Simulation summary

r2SCAN meta-GGA run on tetragonal cesium cadmium thallium fluoride CsCdTlF4 in I4mm finished: formation energy = -2.45 eV atom⁻¹
PET-OMAD-S (machine-learned potential) run on tetragonal Mg-Ta-Ir compound MgTaIr2 in P4/mmm finished: bulk elastic modulus = 172 GPa
rev-vdW-DF2 run on tetragonal Pd-Ag-Sn compound PdAgSn4 in P4/mmm finished: calculated bandgap = 0.00 eV
r2SCAN meta-GGA run on Li2LaBiTe4 in P2/m finished: volume = 31.0 Å³/atom
DFT (PBEsol) run on In2S3 in R-3c, +3% shear strain between [0001] and [1-100] (remark: without LO-TO splitting) finished: highest phonon wavenumber at q = 0 (without LO–TO splitting) = 341 1/cm [lab value: unstrained In2S3 (tetragonal defect spinel, I41/amd): highest zone-centre phonon 367 cm⁻¹ (Raman scattering)]
rVV10 run on triclinic Al2SnSi3O11 in P1 finished: lowest Γ-point phonon frequency excluding acoustic modes (imaginary reported as negative) = 62.89 1/cm
r2SCAN meta-GGA run on orthorhombic RuSbAs in Pmn2_1, lattice parameters set to NiSbAs values finished: calculated bandgap = 0.00 eV
PBEsol+DMFT run on monoclinic Rh-Co-Ni compound Rh8CoNi in P2/m finished: largest screened d-shell local moment in the paramagnetic phase = 1.199 Bohr magnetons, max. d-shell μ_inst = 1.799 Bohr magnetons, mass enhancement m*/m = 1.776